Computed values

* GeSi9 (No. 82), at the lattice parameters of SnSi9: GGA-PBE calculated band gap 0.66 eV
* Hg2SSe (P3m1): GGA-PBEsol formation energy -0.18 eV per atom
* SnReS4 (P2/m), on the lattice of SnReSe4: GGA-PBE magnetic moment 0.17 μB per atom
* murashkoite (FeP): vdW-DF-C09 magnetic moment 0.00 μB per atom
* rock-salt InN (No. 225): LAK volume 13.0 Å³ per atom; vs observed: InN (P63mc): volume = 15.39 Å³/atom (diffraction)
* MoSTe (No. 8), +3% strain applied along the [001] axis: PET-OMat-S+D3(BJ) (machine-learned potential) volume 21.5 Å³ per atom
* As2CaCd2 (No. 164): GGA-PBE lattice constant a 4.452 Å, lattice constant c 7.228 Å, density 5.552 g/cm³, mean distance to the nearest neighbour 2.807 Å, shortest distance from Ca to its first shell of neighbours 3.081 Å, longest distance from Ca to its first shell of neighbours 3.081 Å; vs observed: a = 4.391, c = 7.184 Å, density = 5.74 g/cm³ (CaAl2Si2 type, X-ray density, X-ray diffraction)
* Sb3Y5 (No. 193), +2% strain applied along the [1-100] axis: GGA-PBEsol lattice constant a 8.996 Å, lattice constant c 6.212 Å, density 6.263 g/cm³, mean distance to the nearest neighbour 3.050 Å, shortest distance from Y to its first shell of neighbours 3.020 Å, longest distance from Y to its first shell of neighbours 3.913 Å; vs observed: unstrained Sb3Y5 (P63/mcm): a = 8.889, c = 6.326 Å (powder X-ray diffraction)
* O5Ta2 (No. 25), +2.25% shear deformation between [001] and [100]: HSE06@PBE calculated smallest direct gap 4.474 eV; vs observed: unstrained O5Ta2 (Amm2): band gap = 4.0 eV (powder, diffuse reflectance)
* COTi2 (No. 187): MS2 (remark: doubtful: it includes the strain energy of another functional's geometry) formation energy -1.58 eV per atom
* Al2NP (No. 156), -1% biaxial strain parallel to (0001): PBEsol+D3(BJ) (remark: without LO-TO splitting) highest zone-center phonon 655 cm⁻¹
* CGe2PbSi2 (No. 156), +0.8% biaxial strain parallel to (0001): rVV10 lattice constant a 3.303 Å, lattice constant c 12.66 Å, density 5.842 g/cm³, mean distance to the nearest neighbour 2.294 Å, shortest distance from Ge to its first shell of neighbours 2.406 Å, longest distance from Ge to its first shell of neighbours 2.523 Å
* Al3NiPt (No. 156), -0.5% biaxial strain parallel to (11-20): PET-OMat-S (machine-learned potential) energy relative to the unstrained cell 0.643 meV/atom, mean in-plane stress, positive in tension -1.377 GPa
* CuAlGeSe4 (I-4), -2% biaxial strain in the (100) plane: PET-MAD-S 1.6 (machine-learned potential) volume 23.0 Å³ per atom
* Ge2SiSn (No. 115), +1% biaxial strain parallel to (001): PBE0 calculated smallest direct gap 1.022 eV
* BaO6PbTi2 (No. 25), +3% biaxial (100) strain at constant perpendicular cell length: AM05 (remark: doubtful: it relaxed to a cell whose proportions differ from the given one's by over 8%) electron effective mass 0.80 electron masses